Simulation summary

rutile VO2 (100) surface, 4.5-Å-thick slab by DFT (r2SCAN) -> work function 5.4 eV [expt.: VO2 (P21/c): work function = 4.81 eV]
Cd4SSe3 [P3m1], neutral S interstitial, 32-atom cell, from the pure elements by DFT (r2SCAN) -> formation energy 1.3 eV
Tl2O [R-3m, #166], sheet, layer count 4 by r²SCAN+D3(BJ) -> electron affinity 3.9 eV
RuNiGe2 (100) surface [P2_1, #4], 14.3-Å-thick slab by MACE-MPA-0 (machine-learned potential) -> surface energy 1.2 J/m²
Cd2PCl, (11-20) film, approximately 9 Å thick, indexed in the unit cell of the ordered structure by r²SCAN+D3(BJ) -> electron affinity 4.3 eV
3R-MoSe2 [R3m, #160], sheet, 1-layer by DFT (LDA) -> ionization potential 5.6 eV
rock-salt YN [Fm-3m], (001) surface, 17.2 Å film by DFT (PBE) -> ionization potential 3.2 eV
TaMoS4, sheet by optB88-vdW -> density of states within about 0.4 eV of the Fermi level 0.419 states/eV per atom
SnSi3CGe3 [P3m1, #156], neutral Ge-on-Sn antisite defect, calculated in a cell of 32 atoms by DFT (PBE) -> density of states within about 0.4 eV of the Fermi level 0.076 states/eV per atom
CuGaAsBr (11-20) surface [R3m, #160], 8.1-Å-thick slab by BLYP (remark: doubtful: it includes the strain energy of another functional's geometry) -> surface energy 0.2 J/m²
ReVS3Te [Pmn21], sheet, 2 layers by PBE+D3(BJ) (remark: doubtful: the gap is so narrow that the bands may be crossed or inverted) -> theoretical smallest direct gap 0.240 eV
PdAl2 [Fm-3m, #225] by DFT (r2SCAN) -> formation energy -0.6 eV per atom
Li2Si [R-3m, #166] by PW91 -> density of states within about 0.4 eV of the Fermi level 0.191 states/eV per atom
Mg3Ni20B6 [Fm-3m, #225] by DFT (LDA) (remark: doubtful: it includes the strain energy of another functional's geometry) -> formation energy -0.4 eV per atom
ZnSnCTe [R3m, #160], neutral Sn-on-Zn antisite defect, calculated in a cell of 28 atoms by DFT (PBEsol) -> density of states within about 0.4 eV of the Fermi level 0.234 states/eV per atom
MgZn3Si4N8 [P1] by GLLB-SC -> mean electron effective mass 0.34 electron masses
Al4AsPSb2 [Cm, #8] by DFT (PBE) -> volume 26 Å³ per atom
FeCoPtNi [R3m, #160] by DFT (PBE) (remark: doubtful: the cell and its end members may not have kept one structure) -> energy of mixing from FeCo2Ni and FePt2Ni in the R3m structure 42.12 meV/atom
ZrTiC2 (010) surface [Pmmn, #59], 9.0-Å-thick slab by PET-OMAD-S (machine-learned potential) -> surface energy 1.8 J/m²
HgZnTe2 [P6_3mc, #186], neutral Zn-on-Hg antisite defect, 32-atom host supercell, chemical potentials taken from the elemental phases by optB88-vdW (remark: doubtful: it includes the strain energy of another functional's geometry) -> formation energy -1.1 eV
BiOI [Pnma, #62] by DFT (PBEsol) -> hole mass (harmonic mean over directions) 0.742 m_e, highest zone-centre vibration of the computed cell 475.0 cm⁻¹
Ir3Ru [Imm2, #44] by DFT (LDA) (remark: doubtful: it includes the strain energy of another functional's geometry) -> energy of mixing from Ru and Ir in the P63/mmc structure -52.28 meV/atom
wurtzite GaP [P63mc], (11-20) surface, 5.8 Å film by HSE06@PBE -> theoretical band gap 1.8 eV [expt.: GaP (P63mc): band gap = 2.19 eV (nanostructure, film, 10 K, photoluminescence excitation)]
SnGeS4, sheet by hybrid DFT (HSE06) -> ionization potential 7.1 eV
NaNbSe2 [P6_3/mmc, #194] by PET-OMAD-S+D3(BJ) (machine-learned potential) -> formation energy -1.1 eV per atom
ZrSnC2 [P-4m2, #115] by WC (remark: doubtful: it includes the strain energy of another functional's geometry) -> energy of mixing from ZrC and SnC in the F-43m structure 105.0 meV/atom
WMoTe4 [C2/m, #12], sheet, layer count 2 by HSE06@PBE -> theoretical smallest direct gap 1.470 eV
CuO (101) surface [P4_2/mmc, #131], 7.7-Å-thick slab by DFT (PBEsol) -> density of states within about 0.2 eV of the Fermi level 0.717 states/eV per atom
WMoO6 [Pm, #6], sheet, layer count 2 by DFT (LDA) (remark: doubtful) -> ionization potential 9.1 eV
HfTe2 [P-3m1], sheet, 3 layers by DFT (r2SCAN) -> work function 4.9 eV
WRuN [P4/nmm, #129], neutral Ru vacancy defect, 24-atom host supercell, chemical potentials taken from the elemental phases by MACE-MPA-0 (machine-learned potential) -> formation energy 1.3 eV
Mg2Ge2As3P [C2, #5] by SevenNet-0 (machine-learned potential) -> transverse speed of sound in a polycrystal 2.061 km/s, elastic Debye temperature 237.1 K